Ba2TaOsO6 (P4/mmm)
functional: MACE-MPA-0 (machine-learned potential)
bulk modulus: 168 GPa

FePd3 intermetallic (Pm-3m), using the FeCo3 cell parameters
functional: DFT (PBE)
bulk modulus: 584 GPa
experiment: FePd3 (atomically ordered cubic (Cu3Au type), Pm-3m): bulk modulus = 188 GPa (single crystal, high-pressure single-crystal neutron diffraction)

Sn3P4 (P63/m)
functional: DFT (PBE)
bulk modulus: 40 GPa

ZnSiO3 ilmenite
functional: PET-MAD-S 1.6 (machine-learned potential)
bulk modulus: 212 GPa
experiment: bulk modulus = 216 GPa (powder, static compression to 12 GPa)

SnGe7 (P-43m)
functional: PET-OMAD-S (machine-learned potential)
bulk modulus: 59 GPa

MgAg (Pm-3m), on the lattice of YAg
functional: DFT (r2SCAN)
bulk modulus: 12 GPa
experiment: unstrained MgAg (beta', Pm-3m): bulk modulus = 66.2 GPa (single crystal, 250 K, from single-crystal elastic constants)

Ba3GeSe4 (P4/mmm)
functional: DFT (PBEsol)
bulk modulus: 42 GPa

scandium nitride (ScN) (Fm-3m), using the TiN cell parameters
functional: DFT (PBEsol)
bulk modulus: 428 GPa
experiment: ScN (Fm-3m): bulk modulus = 221 GPa (powder, synchrotron XRD in a diamond anvil cell to 53.9 GPa)